First-principles data

intermetallic Fe<sub>2</sub>CoNi (Pmma, #51) was studied in r²SCAN, where its magnetic moment equals 1.97 μB/atom.
Within PBE+D4, a neutral In-site vacancy in indium gallium aluminum arsenide (In<sub>2</sub>GaAl<sub>3</sub>As<sub>6</sub>) (C2/m, #12) (36-atom cell, chemical potentials of the pure elements) (remark: doubtful: it includes the strain energy of another functional's geometry) is found to have a defect formation energy of 1.42 eV.
The (100) surface of intermetallic CoNiAl<sub>2</sub> (Pmma, #51) (film thickness 8.1 Å) was studied in GGA-PBEsol, where its DOS within ~0.2 eV of E<sub>F</sub> equals 0.468 states/eV per atom.
The (100) surface of silver tin telluride (Ag<sub>2</sub>SnTe<sub>3</sub>) (Imm2, #44) (film thickness 9.1 Å) was studied in GGA-PBEsol (remark: doubtful), where its DOS within ~0.2 eV of E<sub>F</sub> equals 0.143 states/eV per atom.
Within PBE+D3(BJ), an isolated sheet of tungsten molybdenum sulfide (WMoS<sub>4</sub>) (Pmma, #51) (1-layer) is found to have a CBM depth below vacuum of 3.98 eV.
The (10-10) surface of wurtzite CdS (P63mc) (14.3 Å film) was studied in HSE06@PBE, where its calculated bandgap equals 2.23 eV. In experiments on bulk CdS (wurtzite, P63mc), the band gap is 2.45 eV.
A S atom occupying a N lattice site (next to 2 Ge and 1 Si) in Ge<sub>3</sub>Si<sub>3</sub>N<sub>8</sub> (P-6, #174) (site fraction 1/16) was studied in r²SCAN, where its net spin magnetic moment per cell equals 1 μ_B and its max. atomic spin moment m<sub>s</sub> equals 0.237 μ_B.
Within GGA-PBEsol, In substituting for Hf in ZrHfO4 (P-4m2) (1 in 4) (remark: doubtful) is found to have a substitution energy E<sub>sub</sub> of 8.25 eV.
The (11-20) surface of calcium nitride (Ca<sub>2</sub>N) (R-3m, #166) (film thickness 8.9 Å) was studied in PET-OMAD-S (machine-learned potential), where its surface energy equals 0.77 J m-2.
A sheet of ZrSn2SeS5 was studied in rSCAN (remark: doubtful), where its CBM depth below vacuum equals 5.65 eV.
Within revPBE, the (11-20) surface of Ag<sub>2</sub>ClBr (R-3m, #166) (film thickness 8.1 Å) (remark: doubtful: it includes the strain energy of another functional's geometry) is found to have a surface energy of 0.11 J m-2.
A Bi atom occupying a Sn lattice site in hafnium tin sulfide (HfSnS<sub>4</sub>) (P-3m1, #164) (site fraction 1/4) was studied in HSEsol, where its calculated largest gap near E<sub>F</sub> equals 0.464 eV and its calculated energy gap between occupied and unoccupied states equals 0.000 eV.
A (11-20)-cut slab of AlBAs<sub>2</sub> (t<sub>film</sub> ≈ 9 Å, surface ∥ parent {110}_cubic) was studied in GGA-PBE, where its CBM depth below vacuum equals 4.49 eV.
Within rigid-ion Morse (force field), the (110) surface of calcium oxide (CaO) (film thickness 5.1 Å) is found to have a surface energy of 1.48 J m-2. When CaO (Fm-3m) is measured, the mean surface energy is 1.31 J/m² (298 K, surface enthalpy).
Within GGA-PBEsol, a neutral N-site vacancy (next to 2 In and 4 Sc) in yttrium scandium indium nitride (YSc<sub>4</sub>In<sub>2</sub>N<sub>7</sub>) (Cm, #8) (28 atoms/cell) is found to have a mean outward displacement of first-shell atoms from the defect site of 0.054 angstrom and a largest atomic shift in the host crystal of 0.120 angstrom.
An isolated sheet of AgSbBr<sub>4</sub> (P2/m, #10) (3 monolayers) was studied in PBE+D3(BJ), where its calculated min. direct gap equals 1.391 eV.
An O atom occupying a N lattice site in gallium nitride (GaN) (site fraction 1/18) was studied in GGA-PBE, where its lattice parameter a equals 3.233 angstrom, its cell length c equals 5.277 angstrom, its avg. dopant–NN distance (4 neighbors) equals 2.051 angstrom and its relative change in mean atomic volume equals 1.319 %.
intermetallic LiRuIn<sub>2</sub> (Fm-3m, #225) was studied in r²SCAN (remark: doubtful: it includes the strain energy of another functional's geometry), where its E<sub>f</sub> equals -0.21 eV/atom.
The (11-20) surface of lithium iron nitride (LiFeN) (P6<sub>3</sub>mc, #186) (film thickness 5.9 Å) was studied in PET-OMat-S (machine-learned potential), where its surface energy equals 1.35 J m-2.
A neutral Sb-site vacancy (site 1 of 6) in Sb<sub>6</sub>SeTe<sub>8</sub> (P1, #1) (30-atom cell, chemical potentials of the pure elements) was studied in PBE+D3(BJ) (remark: doubtful: it includes the strain energy of another functional's geometry), where its defect formation energy equals 2.14 eV.
3C-SiC (F-43m) was studied in LDA, where its atomic volume equals 10.2 Å³ per atom. When SiC (F-43m) is measured, the volume is 10.35 Å³/atom (diffraction).
lanthanum rhodium antimonide (LaRhSb) (P-62m, #189) was studied in MACE-MPA-0 (machine-learned potential), where its G<sub>Hill</sub> equals 29.56 GPa, its Young's modulus (Voigt–Reuss–Hill average) equals 79.98 GPa, its elastic tensor component C<sub>11</sub> equals 124.7 GPa, its elastic tensor component C<sub>12</sub> equals 73.00 GPa, its elastic tensor component C<sub>13</sub> equals 72.30 GPa and its elastic tensor component C<sub>33</sub> equals 129.8 GPa.
The (101) surface of L10 NiFe (P4/mmm) (10.1 Å film) was studied in GGA-PBEsol, where its workfunction equals 5.04 eV.
Y2Al5In (I4/mmm) was studied in PET-MAD-S 1.6 (machine-learned potential), where its G<sub>Hill</sub> equals 53.28 GPa, its Young's modulus (Voigt–Reuss–Hill average) equals 126.7 GPa, its max. Γ phonon freq. (computed cell) equals 284.4 cm^-1, its ΔH<sub>mix</sub> relative to YAl<sub>3</sub> (Pm-3m) and YIn<sub>3</sub> (Pm-3m) equals 26.05 meV per atom, its ν<sub>H</sub> equals 0.189 and its longitudinal acoustic velocity (polycrystalline average) equals 5.604 km/s.
The (0001) surface of LuAl3 (P63/mmc) (9.2 Å film) was studied in LDA, where its workfunction equals 4.16 eV.
The (11-20) surface of InGaPAs (R3m, #160) (film thickness 6.2 Å) was studied in PET-OMat-S+D3(BJ) (machine-learned potential), where its surface energy equals 0.82 J m-2.
Within SCAN, titanium molybdenum nitride (TiMoN<sub>2</sub>) (P-6, #174) is found to have a DOS within ~0.4 eV of E<sub>F</sub> of 0.282 states/eV per atom.
Within PBE+D3, indium gallium oxide (InGa<sub>3</sub>O<sub>6</sub>) (R3, #146) (remark: doubtful: it includes the strain energy of another functional's geometry) is found to have an E<sub>f</sub> of -1.78 eV/atom.
An isolated sheet of vanadium sulfide (VS<sub>2</sub>) (P-3m1, #164) (1-layer) was studied in PBE+D3(BJ), where its cleavage energy equals 0.62 J m-2.
sodium silver niobium telluride (NaAg<sub>2</sub>NbTe<sub>4</sub>) (Fmm2, #42) was studied in PBE0, where its calculated bandgap equals 1.33 eV.
Within AM05, cesium rubidium fluoride (CsRbF<sub>2</sub>) (P4/mmm, #123) (remark: doubtful: it includes the strain energy of another functional's geometry) is found to have a ΔH<sub>mix</sub> relative to RbF (Fm-3m) and CsF (Fm-3m) of 12.61 meV per atom.
Within GGA-PBEsol, the (100) surface of gallium antimonide (GaSb) (I-4m2, #119) (film thickness 16.3 Å) is found to have a surface energy of 0.48 J m-2.